DFT results

DFT-PBE gives orthorhombic HfZrTi2O8 (Imm2) (under biaxial strain of -0.8% in the (001) plane) a theoretical direct band gap of 2.533 eV.
DFT-PBE predicts that tetragonal La2CrO6 (I-42m) (under biaxial strain of -1.5% in the (001) plane) has a theoretical direct band gap of 2.482 eV. Experiment gives unstrained La2CrO6 (C2/c) a band gap of 2.39 eV (powder, diffuse reflectance absorption edge).
rev-vdW-DF2 gives orthorhombic ordered Sn0.5Ge0.5S (Pmn21) a theoretical direct band gap of 1.142 eV.
GFN1-xTB (tight binding) gives GeSi2N4 (Cc) (-3% biaxial strain in the (001) plane, other dimensions held) a theoretical direct band gap of 4.461 eV.
GW (G0W0@PBE) gives CdI2-type HfS2 a theoretical direct band gap of 2.849 eV.
PBE0@PBE predicts that rhombohedral PbNb2O6 (R3) (under biaxial strain of +0.5% in the (0001) plane) has a theoretical direct band gap of 5.231 eV.
DFT-PBEsol gives monoclinic TaNb2VO10 (Pm) (under 4 GPa pressure) a theoretical direct band gap of 1.846 eV.
GW (G0W0@PBE) gives CsSrBr3 (P1) (at 1 GPa) a theoretical direct band gap of 6.550 eV.
HSE06@PBE predicts that alpha-quartz GeO2 (P3121) has a theoretical direct band gap of 5.109 eV. Measurements on it find a band gap of 6.6 eV (hexagonal, quartz type).
DFT-r2SCAN predicts that monoclinic Ga5AlAs6 (Cm) has a theoretical direct band gap of 1.061 eV.
DFT-PBEsol gives rhombohedral NaLaO2 (R-3m) a theoretical direct band gap of 4.159 eV.
DFT-r2SCAN gives tetragonal NaCuTe (P4/nmm) a theoretical direct band gap of 1.232 eV.
HSE06@PBE predicts that CsPbIClBr (Pmmm) (+1.5% shear strain between [010] and [100]) has a theoretical direct band gap of 1.905 eV.
DFT-PBEsol predicts that hexagonal In2GaAlO6 (P-6m2) (under biaxial strain of +2% in the (11-20) plane) has a theoretical direct band gap of 1.918 eV.
optB86b-vdW predicts that KCaLuH6 (P-6m2) has a theoretical direct band gap of 2.263 eV.
HSE06@PBE predicts that rock-salt NaBr has a theoretical direct band gap of 5.338 eV. Measurements on it find a band gap of 7.5 eV (rock-salt, approximate).
HSE03 predicts that CuBiF4 (R-3m) (at 7.5 GPa) has a theoretical direct band gap of 2.421 eV.
GW (G0W0@PBE) predicts that hexagonal TiO2 (P6222) (under biaxial strain of +2% in the (10-10) plane) has a theoretical direct band gap of 5.402 eV. Experiment gives unstrained TiO2 (anatase, I41/amd) a smallest direct gap of 3.98 eV (experiment quoted from earlier work).
GW (G0W0@PBEsol) gives monoclinic InSc3O6 (Pm) (under 8 GPa pressure) a theoretical direct band gap of 4.363 eV.
DFT-PBEsol gives trigonal ScAlB2N4 (P3m1) (cell parameters taken from GaAlB2N4) a theoretical direct band gap of 1.857 eV.
HSEsol gives tetragonal KBiGe2O6 (I-42m) a theoretical direct band gap of 2.638 eV.
DFT (LDA) predicts that tetragonal SrCaZr2O6 (I-42m) (ε_[001] = -2%, uniaxial) has a theoretical direct band gap of 3.751 eV.
HSE06@PBE predicts that a 2D form of WMoSe3Te has a theoretical direct band gap of 1.889 eV.
DFT-PBEsol predicts that a sheet of InS (+0.75% biaxial strain in its plane) has a theoretical direct band gap of 1.870 eV.
DFT-PBE predicts that triclinic Ag2PbP2O7 (P-1) (ε_[100] = -1%, uniaxial) has a theoretical direct band gap of 2.159 eV.
HSE06@PBE gives cubic Al3BN4 (P-43m) (under biaxial strain of +1.2% in the (001) plane) a theoretical direct band gap of 4.509 eV.
DFT (LDA) gives a 2D form of MoSSe a theoretical direct band gap of 1.617 eV.
B3LYP gives orthorhombic SrPbHfTiO6 (Pmm2) (ε_[100] = -3.6%, uniaxial) a theoretical direct band gap of 4.661 eV.
DFT-PBEsol predicts that trigonal GaAlBN3 (P3m1) (under 6 GPa pressure) has a theoretical direct band gap of 3.564 eV.
GFN1-xTB (tight binding) predicts that 4H-SiC (P63mc) (-4.5% biaxial strain in the (0001) plane) has a theoretical direct band gap of 2.922 eV. Experimentally, unstrained SiC (3C, F-43m) has a smallest direct gap of 6.0 eV (298 K).
DFT-PBE predicts that α-Al2O3 (R-3c) has a theoretical direct band gap of 5.793 eV. In the lab, it shows a band gap of 8.8 eV.
PBE0@PBE gives trigonal Ga4Al4P7As (P3m1) (+1% strain along the [0001] axis, no transverse cell relaxation) a theoretical direct band gap of 2.768 eV.